Computed values

We ran rVV10 on rhombohedral GaIn3S4 (R3m) and found that its harmonic average of the effective mass of holes over crystal directions is 0.160 m₀, its arithmetic mean of the Voigt and Reuss shear moduli is 16.74 GPa, its VRH Young's modulus is 42.72 GPa, its C11 is 77.38 GPa and its C12 is 25.32 GPa.

When YTeBr (P4/nmm) is calculated with MS2, the volume per atom is 27.4 Å3/atom.

We ran r²SCAN+D3(BJ) on monoclinic TiZrHfS6 (Cm) (-1.2% uniaxial deformation along [010]) and found that its lowest optical-branch frequency at the BZ center (negative for an imaginary mode) is 45.49 cm^-1.

When rhombohedral Al2O3 (R3m) is calculated with PET-MAD-S 1.6 (machine-learned potential), the volume per atom is 9.1 Å3/atom. Experimentally, Al2O3 (R-3c) has a volume of 8.50 Å³/atom (diffraction).

When Sc2ZrMg (Pmmm) is calculated with LDA, the computed band gap is 0.00 eV.

We ran LDA on InVO4 (Cmcm) (-0.8% uniaxial strain along [100]) and found that its computed lowest direct bandgap is 3.071 eV.

When monoclinic Al2AuAg3La2Mg2 (C2) is calculated with SevenNet-0 (machine-learned potential), the lowest optical-branch frequency at the BZ center (negative for an imaginary mode) is 43.27 cm^-1.

We ran r²SCAN on hexagonal CuTi4C2Sb (P-6m2) and found that its volume per atom is 13.9 Å3/atom.

We ran HSE06 on rutile-type WO2 (-1% isotropic strain within the (100) plane) and found that its electronic density of states near the Fermi level (within about 0.2 eV) is 0.204 states/eV per atom.

We ran r²SCAN on KRhF6 (R-3) (at 10 GPa) and found that its electronic density of states near the Fermi level (within about 0.2 eV) is 0.462 states/eV per atom, its spin polarization around the Fermi energy is -100 % and its highest spin moment of any atom is 1.077 Bohr magnetons.

When hexagonal AuAgBa2P2 (P-6m2) is calculated with PBEsol, the incompressibility is 63 GPa.

We ran HISS+SOC on Ca2HfZrO6 (C2/m) and found that its computed band gap is 5.50 eV.

We ran PBEsol on BeZn2Te3 (Cc) and found that its ε∞ (isotropic average) is 8.516 and its orientationally averaged refractive index in the long-wavelength limit is 2.918.

When Hf3Sb (Pm-3m) is calculated with rev-vdW-DF2, the electronic density of states near the Fermi level (within about 0.2 eV) is 1.100 states/eV per atom and the Fermi velocity averaged over the Fermi surface is 3.350 10⁵ m/s.

We ran LDA on orthorhombic AlInSc2N4 (Cmmm) (-3% isotropic strain within the (100) plane) and found that its volume per atom is 10.2 Å3/atom.

We ran HSE06 on rock-salt InP (Fm-3m) (+0.5% biaxial strain in the (110) plane) (remark: without LO-TO splitting) and found that its ω_max(Γ) is 154 cm^-1. As measured, unstrained InP (zincblende, F-43m) has a highest zone-centre phonon of 308.2 cm⁻¹ (4.2 K, quoted from earlier work).

We ran MGGAC on orthorhombic NiCo5Pt2Ge4 (Fmm2) and found that its electronic density of states near the Fermi level (within about 0.4 eV) is 0.380 states/eV per atom, its spin polarization around the Fermi energy is -31.43 % and its highest spin moment of any atom is 1.619 Bohr magnetons.

We ran r²SCAN on hexagonal TaGe2 (P6_222) (under an applied pressure of 10 GPa) and found that its lattice parameter along the a axis is 4.870 Å, its lattice parameter c is 6.649 Å, its mass per unit volume is 11.90 g cm⁻³ and its nearest-neighbor distance averaged over all atoms is 2.617 Å. In experiments on TaGe2 (CrSi2 type, P6222) at ambient pressure, a = 4.943 Å and the density is 11.392 g/cm³ (X-ray density).

When chalcopyrite GaAgTe2 (-0.75% uniaxial deformation along [110]) is calculated with evGW@r²SCAN, the computed band gap is 1.32 eV. In experiments on unstrained GaAgTe2 (chalcopyrite, I-42d), the band gap is 1.32 eV (298 K, direct).

We ran PBEsol on trigonal NbW4Ta (P-3m1) and found that its resistivity ρ at 300 K is 3.8 uOhm cm.

We ran r²SCAN on trigonal GaIn5N6 (P31m) and found that its volume per atom is 14.8 Å3/atom.

When hexagonal-diamond Ge (P63/mmc) (+2% uniaxial strain along [1-100]) is calculated with optB88-vdW, the lowest optical-branch frequency at the BZ center (negative for an imaginary mode) is 48.05 cm^-1.

We ran r²SCAN on trigonal ZnHgCd2S4 (P3m1) and found that its lowest optical-branch frequency at the BZ center (negative for an imaginary mode) is 23.89 cm^-1.

When rhombohedral CaBa4Se5 (R-3m) (+1.12% [0001]/[1-100] shear strain) is calculated with PBEsol+D3(BJ), the computed band gap is 1.73 eV.

When orthorhombic LuLaO3 is calculated with r²SCAN+D3(BJ)-ATM, the volume per atom is 14.5 Å3/atom.

When cubic GaIr2Sc (Fm-3m) (+1% isotropic strain within the (110) plane) is calculated with r²SCAN (remark: without LO-TO splitting), the ω_max(Γ) is 290 cm^-1.

When hexagonal Cu4PtSr (P-6m2) is calculated with r²SCAN, the electronic density of states near the Fermi level (within about 0.2 eV) is 0.267 states/eV per atom, the ħω_p (directional average) is 4.448 eV, the unscreened plasma energy in the basal plane is 4.356 eV, the Drude ħω_p (c-axis component) is 4.626 eV, the direction-averaged ρλ is 18.70 10⁻¹⁶ Ω m² and the ρλ perpendicular to the c-axis is 19.53 10⁻¹⁶ Ω m².

We ran HISS on tetragonal CuPt2Zr (I4/mmm) and found that its volume per atom is 15.5 Å3/atom.

We ran PBEsol on trigonal Pt2MgSrSi2 (P-3m1) (remark: without LO-TO splitting) and found that its ω_max(Γ) is 342 cm^-1.

We ran PBEsol on orthorhombic Al2Ga3InSb6 (C222) and found that its lowest optical-branch frequency at the BZ center (negative for an imaginary mode) is 45.82 cm^-1, its κl,avg (300 K) is 14.97 W m⁻¹ K⁻¹ and its κl,avg (300 K, no isotope scattering) is 15.10 W m⁻¹ K⁻¹.

When hexagonal Cu2Ge (P-62m) is calculated with HSE06, the computed band gap is 0.00 eV.

We ran HSE06 on hexagonal SnTi (P6_3/mmc) and found that its electronic density of states near the Fermi level (within about 0.2 eV) is 0.335 states/eV per atom and its Fermi velocity averaged over the Fermi surface is 4.226 10⁵ m/s.